{"compound": "Mn2Fe2Pt2CoNi", "space_group": "Pm", "system": "1 + 1 superlattice", "method": "LDA (VWN)", "total magnetic moment per atom [Bohr magnetons per atom]": 1.58}
{"compound": "FeCoPdNi", "space_group": "Pmmm", "method": "revTPSS", "total magnetic moment per atom [Bohr magnetons per atom]": 1.41, "experimental value": "FeCoPdNi (alloy, Fm-3m): saturation moment per atom = 1.453 μB (50 K, isothermal magnetization)"}
{"compound": "CrNiAs", "space_group": "Pmm2", "method": "MS2", "total magnetic moment per atom [Bohr magnetons per atom]": 0.94, "experimental value": "CrNiAs (P-62m): net moment = 0.37 μB/atom (at 4.2 K, from magnetisation, by an Arrott plot, on a polycrystal)"}
{"compound": "FeRuCo3Ni3", "space_group": "P-4m2", "system": "1 + 1 superlattice", "method": "PBEsol", "total magnetic moment per atom [Bohr magnetons per atom]": 1.30}